Crystal; Symmetry; Case; experimental value; Functional; Remark; Result
B20 RuGe; P213; +0.75% biaxial strain in the (001) plane; unstrained RuGe (B20 cubic, P213): band gap 0.15 eV (ceramic, electrical resistivity); HSE06@PBE; doubtful: the step to a band edge, which was taken from another method's bands, may not hold here; computed minimum direct band gap 0.370 eV
ordered Mg0.5Cd0.5Te; R3m; -; -; SevenNet-l3i5 (machine-learned potential); without LO-TO splitting; highest optical phonon frequency at Γ 233 cm-1